Calculated properties

compound & symmetry & system & functional & result & observed \\
\hline
alpha-La & - & - & DFT (PBEsol) & density of states within about 0.2 eV of the Fermi level 1.590 states/eV per atom & - \\
Ga2SeS & - & sheet, +2% biaxial strain in its plane & DFT (PBE) & calculated smallest direct gap 1.742 eV & - \\
Nb2CIn MAX phase & P63/mmc & - & PET-OMat-S (machine-learned potential) & lowest optical phonon at the zone centre (negative if imaginary) 65.21 cm⁻¹ & - \\
SmNiP & P6$_{3}$/mmc & - & DFT (PBE) & lattice constant a 3.938 Å; lattice constant c 15.90 Å & - \\
TaPd$_{3}$ & Fmmm & in the VPd$_{3}$ lattice & DFT (PBE) & density of states within about 0.4 eV of the Fermi level 0.386 states/eV per atom & - \\
diamond-cubic Ge & - & - & CHGNet 0.3.0 (machine-learned potential) & volume 23.9 Å³ per atom & volume = 22.63 Å³/atom (298 K, diffraction) \\
AgNO$_{2}$ & Imm2 & +1.2% [100] uniaxial strain & rev-vdW-DF2 & calculated band gap 1.20 eV & - \\
PdPt$_{2}$ & P6$_{3}$/mmc & - & PET-OMat-S (machine-learned potential) & formation energy 0.11 eV per atom & - \\